Calculated properties

r2SCAN predicts that TlCrMo2O8 (P-3) has a computed bandgap of 2.51 eV.
r2SCAN+rVV10 gives Y2ScH3Te3 (P-62m) a shear elastic modulus of 57 GPa and a Young's modulus of elasticity of 138 GPa.
r2SCAN+rVV10 gives As1 S1 U1 (P4/nmm) (remark: the magnetic order is undecided) a magnetic moment per atom of 0.89 Bohr magnetons per atom. Experiment gives As1 S1 U1 (P4/nmm) a saturation moment per atom of 0.39 μB (4.2 K, spontaneous moment from easy-axis magnetisation).
r2SCAN+U predicts that Fe3 Na7 O10 (C2) has an atomic volume of 11.0 A^3/atom.
r2SCAN+rVV10 gives Ni1 Pd1 Pt2 S4 (Cmmm) a magnetic moment per atom of 0.00 Bohr magnetons per atom.
PBEsol predicts that O2 Os1 (P2$_1$/c) has an atomic volume of 10.3 A^3/atom. Experiment gives O2 Os1 (P42/mnm) a volume of 10.75 Å³/atom (diffraction).
r2SCAN predicts that Ag1 Cr1 Se2 (P6$_3$mc) has a D$_{calc}$ of 6.22 g/cm^3, an energy above the convex hull of competing phases of 17 meV/atom and a cohesive energy of 3.42 eV/atom.
PBE gives Fe3 N1 Ni1 (Pm$\bar{3}$m) a formation energy of -0.05 eV/atom.
r2SCAN gives PbYCuS3 (Pnma) a formation energy of -1.31 eV/atom.
PBE gives Br6 Lu1 Rb3 (R$\bar{3}$c) a formation energy of -1.84 eV/atom.
r2SCAN+U predicts that Mn2GeO4 (Pbam) has a formation energy of -1.99 eV/atom.
PBE gives Al1 Dy1 Ge1 (Cmcm) (remark: 4f moments left out) a magnetic moment per atom of 0.00 Bohr magnetons per atom.